DFT results

In4Sn(101) slab [P4/nbm, no. 125], 9.2 Å film by PBEsol -> work function 4.0 eV
Ru2PtNiAl4(110) slab [P4/mmm, no. 123], 8.5 Å film by r2SCAN+rVV10 -> work function 5.0 eV
K2IrO4 [C2/m, no. 12], neutral oxygen vacancy (VO) (next to 1 Ir), 28-atom cell by PBEsol (remark: doubtful: differences from other cells or methods may come from unequal k-meshes, smearings or other settings) -> largest spin moment on one atom 0.612 μB
Pb7S3Se4 [C2/m, no. 12] by B3LYP -> computed widest gap near the Fermi level 1.273 eV, computed gap between filled and empty levels 1.273 eV
FeSi-type ruthenium monosilicide, lutetium incorporated on the ruthenium sublattice (LuRu), 1 in 16 by HSE06 -> computed widest gap near the Fermi level 0.285 eV, computed gap between filled and empty levels 0.000 eV; vs experimental value: undoped RuSi (P213): band gap 0.26 eV (electrical transport)
Ag2SiSe3(010) slab [Cmc21, no. 36], 10.8 Å film by PET-OMAD-S (machine-learned potential) -> surface energy 0.2 J/m²
Cu2ZnBr4(101) slab [I-42m, no. 121], 14.9 Å film by EV93 -> ionization energy 4.9 eV
Zr3Al2O [P4132], (001) surface, 3.7 Å film by SevenNet-0 (machine-learned potential) -> surface energy 1.6 J/m²
MoSSe, chlorine incorporated on the selenium sublattice (ClSe) in a sheet, 1 in 12 by r2SCAN+D3(BJ)-ATM (remark: doubtful) -> work function 4.2 eV
anti-Ruddlesden–Popper Ca4Bi2O, sulfur incorporated on the oxygen sublattice (SO), 1 in 5 by SevenNet-0 (machine-learned potential) -> substitution energy 2.2 eV
Sc2Sb, (101)-oriented slab, about 7 Å thick, with Cu for the outermost Sc by r2SCAN -> work function 4.3 eV
LaFeIn5 [P4/mmm], Hg substituting for In (12-fold site), 1 in 20 by HSE06 (remark: not the ground state; doubtful: the cells may be in different spin or electronic states, so their differences needn't come from the stated change) -> density of states within about 0.4 eV of the Fermi level 0.413 states/eV per atom, spin polarisation near the Fermi level -4.32 %, net spin moment of the cell 10.2 μB, largest spin moment on one atom 2.972 μB
Ca4AuBi3 [P4/mmm, no. 123] by optB86b-vdW -> density of states within about 0.4 eV of the Fermi level 0.339 states/eV per atom
wurtzite GaAs [P63mc], Cu substituting for Ga, 1 in 18 by optB88-vdW -> computed widest gap near the Fermi level 0.214 eV, computed gap between filled and empty levels 0.000 eV; vs experimental value: undoped GaAs (zincblende, F-43m): band gap 1.4 eV
Rh3Ni5 [Cmmm] by rMS-RPBEl (remark: doubtful: it includes the strain energy of another functional's geometry) -> formation energy 0.1 eV per atom
Ag2HgSnS3Te(010) slab [Cm, no. 8], 8.2 Å film by HISS (remark: doubtful: it includes the strain energy of another functional's geometry) -> surface energy 0.3 J/m²
LaY5Al4 [P4/mmm, no. 123] by PET-OMat-S (machine-learned potential) -> formation energy -0.3 eV per atom
Ta6VFe [I4/mmm, no. 139], neutral iron vacancy (Vac_{Fe}), 32-atom cell, from the pure elements by MS1 (remark: doubtful: it includes the strain energy of another functional's geometry) -> formation energy 3.3 eV
Ca2Zn4Ga3Si [P-4m2, no. 115], aluminum incorporated on the zinc sublattice (AlZn) (site 3 of 3), 1 in 12 by LDA -> density of states within about 0.4 eV of the Fermi level 0.303 states/eV per atom
LaN2 [I4/mmm, no. 139] by HSE06 -> density of states within about 0.4 eV of the Fermi level 0.466 states/eV per atom
TiNb2As [I-4, no. 82] by PBEsol -> density of states within about 0.4 eV of the Fermi level 0.813 states/eV per atom, shear modulus (Hill average) 63.98 GPa, Young's modulus (Hill average) 171.6 GPa, elastic constant C11 233.4 GPa, elastic constant C12 172.6 GPa, elastic constant C13 122.9 GPa
Pd7AuIn4 [Cm, no. 8], middle pair by r2SCAN -> density of states within about 0.4 eV of the Fermi level 0.323 states/eV per atom
hafnium diboride [P-3m1, no. 164], aluminum incorporated on the boron sublattice (AlB), 1 in 36 by rev-vdW-DF2 -> density of states within about 0.4 eV of the Fermi level 0.098 states/eV per atom
andalusite (Al2SiO5), bismuth incorporated on the silicon sublattice (BiSi), 1 in 4 by r2SCAN -> net spin moment of the cell 1 μB, largest spin moment on one atom 0.215 μB